formula  symmetry  case  experiment  method  remark  result
ordered Mg0.25Hg0.75S  No. 6  -  -  DFT-r2SCAN  -  hole mass (harmonic mean over directions) 0.202 m_e
NaLiSn4O6  No. 164  -  -  MACE-MPA-0 (machine-learned potential)  -  volume 16.8 Å³ per atom
ordered Al0.5Ga0.5N  No. 156  -2% biaxial strain parallel to (11-20)  -  PET-MAD-S 1.6 (machine-learned potential)  -  lowest optical phonon at the zone centre (negative if imaginary) 189.6 cm⁻¹
NbSiC2  No. 156  ordering with P3m1 symmetry, 38% of pairs unlike  -  PET-OMAD-S (machine-learned potential)  -  bulk modulus 194 GPa
ordered MoS0.5Se1.5  No. 164  -1.5% biaxial strain parallel to (0001)  -  r2SCAN+D3(BJ)  -  computed band gap 0.71 eV
HfZr2VTe8  No. 156  -  -  LAK  -  net moment 0.12 μB per atom
hexagonal La2O3  P-3m1  -  La2O3 (Ia-3): volume 18.62 Å³/atom (diffraction)  PET-MAD-S 1.6 (machine-learned potential)  -  volume 16.3 Å³ per atom
Pt2Ni3Ge2Si3  No. 156  6 GPa  -  DFT-r2SCAN  -  change in volume -4.267 %
YScIn2N4  No. 166  -  -  DFT-r2SCAN  -  energy of formation -0.98 eV per atom
fct CoPt  -  -  net moment 1.2 μB/atom  DFT-PBEsol  -  net moment 1.14 μB per atom
Cd2OFCl  Cmme  -  -  SevenNet-l3i5 (machine-learned potential)  without LO-TO splitting  top optical phonon 528 cm⁻¹
AgCu2Ti  No. 216  -  -  SevenNet-0 (machine-learned potential)  without LO-TO splitting  top optical phonon 181 cm⁻¹
TaFePb2Si2  No. 12  -  -  DFT-PBEsol  -  computed band gap 0.00 eV
MnNi  No. 166  -  -  DFT-PBEsol  not the ground state; doubtful  density of states within about 0.2 eV of the Fermi level 1.639 states/eV per atom; mean Fermi velocity 2.799 10⁵ m/s
Nb2WTiO8  No. 47  -  -  DFT-PBEsol  -  energy of formation -2.57 eV per atom
BaTi2HfO6  R32  at 6 GPa  -  DFT-PBE  -  computed band gap 0.00 eV